## W4Cu2O11Te2 (space group Ccce)
DFT-r2SCAN results
magnetic moment: 0.00 μB/atom

## CuPdO2 (space group Pmmm)
DFT-r2SCAN results
magnetic moment: 0.00 μB/atom

## AlCo3Fe2 (space group P-3m1)
DFT-r2SCAN results
FM stabilisation energy against the most favourable competing order: 141 meV per magnetic atom

## Ir3KO6 (space group P63/m)
DFT-r2SCAN results
remark: the magnetic order is undecided
maximum magnetic moment on an individual atom: 0.12 Bohr magnetons
magnetization: 0.05 T
Fermi-level spin polarization magnitude: 33 %
FM stabilisation energy against the most favourable competing order: 0.0 meV per magnetic atom

## ordered Mg0.5Hg0.5O (space group R-3m)
DFT-HSE06 results
calculated minimum direct energy gap: 3.65 eV
bandgap calculated with spin–orbit coupling (SOC): 3.04 eV

## ZnSiS3 (space group C2/m)
DFT-HSE06 results
magnetic moment: 0.00 μB/atom

## Pt2Ir2RhNi (space group P2/m)
DFT (LDA) results
magnetic moment: 0.00 μB/atom

## ZrCo2Si2 (space group I4/mmm)
DFT-r2SCAN results
density ρ: 6.63 g cm⁻³
E_compound − E_competing phases: -51 meV atom⁻¹
cohesive energy of the solid: 5.64 eV atom⁻¹
density of states at the Fermi energy: 0.41 per eV per atom

## Nb8Al7MnO31F (space group Cm)
DFT-r2SCAN results
remark: the magnetic order is undecided
magnetic moment: 0.10 μB/atom

## ThSiS4 (space group I41/acd), (1 0 1) slab
DFT-r2SCAN results
surface energy per unit area: 0.35 J m-2

## SbO(PO4) (space group P4/n)
r2SCAN+rVV10 results
calculated band-gap energy: 3.01 eV

## Hg5Hf9C8 (space group P-3m1)
DFT-r2SCAN results
density ρ: 12.81 g cm⁻³
E_compound − E_competing phases: 18 meV atom⁻¹
cohesive energy of the solid: 6.29 eV atom⁻¹
density of states at the Fermi energy: 0.36 per eV per atom

## AlSrLiN2 (space group P21/c)
an estimate of Ce³⁺'s light (PBEsol ΔSCF and a learned potential's force constants) results
estimated Ce³⁺ Stokes shift: 0.22 eV
estimated PL linewidth of each Ce(III) doublet component at room temperature: 197 meV

## ScTe2 (space group Pa-3)
r2SCAN+rVV10 results
remark: the magnetic order is undecided
magnetic moment: 0.17 μB/atom

## mcconnellite (cuprous chromite)
r2SCAN+U results
ΔH_f: -1.76 eV atom⁻¹
experimental value: formation enthalpy = -670.8 kJ/mol (delafossite 3R, powder, 298 K, third-law analysis of literature emf data with measured heat capacity)

## MgCd3Sb8Si2Br16 (space group P3m1)
r2SCAN+rVV10 results
shear modulus G: 9 GPa

## TiMn2Ca2Sr4Ge3O18 (space group P-3)
DFT-HSE06 results
calculated minimum direct energy gap: 3.07 eV

## Ti2Co2Au2Al (space group I4/mmm)
DFT-r2SCAN results
magnetic moment: 0.00 μB/atom

## Rb2HgCd2Te4 (space group Ibam)
an optimally tuned hybrid with spin-orbit coupling results
calculated band-gap energy: 2.16 eV

## Hf2KN3 (space group I4/mmm)
r2SCANh results
calculated minimum direct energy gap: 2.52 eV
bandgap calculated with spin–orbit coupling (SOC): 2.43 eV
density ρ: 7.95 g cm⁻³
E_compound − E_competing phases: 13 meV atom⁻¹

## YCaO2 (space group R-3m), (0001) slab
DFT-r2SCAN results
remark: on (0001), next to Ca
r2SCAN dissociative adsorption energy of H2 (adjacent fragments): -1.90 eV

## Al2Ir6La2CsAs4 (space group I4/mmm)
DFT-r2SCAN results
volume per atom: 20.5 Å³/atom

## NiNb (space group R-3m)
DFT-r2SCAN results
ΔH_f: -0.21 eV atom⁻¹
experimental value: NiNb (phase not stated): formation enthalpy = -45.2 kJ/mol

## Pd2MgSb (space group Fm-3m)
DFT-r2SCAN results
bulk modulus K: 119 GPa

## AlB12C6N10 (space group Pmm2)
DFT-r2SCAN results
magnetic moment: 0.00 μB/atom

## RuSi31 (space group I-43m)
DFT-r2SCAN results
bulk modulus K: 98 GPa

## NiMoP6 (space group C2/m), (1 2 1) slab
DFT-r2SCAN results
remark: perhaps lowered by a distortion
surface energy per unit area: 0.80 J m-2

## calcium gadolinium aluminate (CaGdAlO4) (space group I4mm)
DFT-HSE06 results
calculated band-gap energy: 4.98 eV
experimental value: CaGdAlO4 (I4/mmm): band gap = 4.5 eV (single crystal)

## Ni3Th (space group Pmma)
r2SCAN+rVV10 results
ΔH_f: -0.36 eV atom⁻¹

## RuSnTi7La8Sb7O48 (space group P312)
DFT-HSE06 results
calculated band-gap energy: 2.96 eV

## Cr2VO5 (space group Cmcm), (110) surface
DFT-r2SCAN results
surface energy per unit area: 1.04 J m-2

## InNaSe2 (space group R-3m)
DFT-r2SCAN results
magnetic moment: 0.00 μB/atom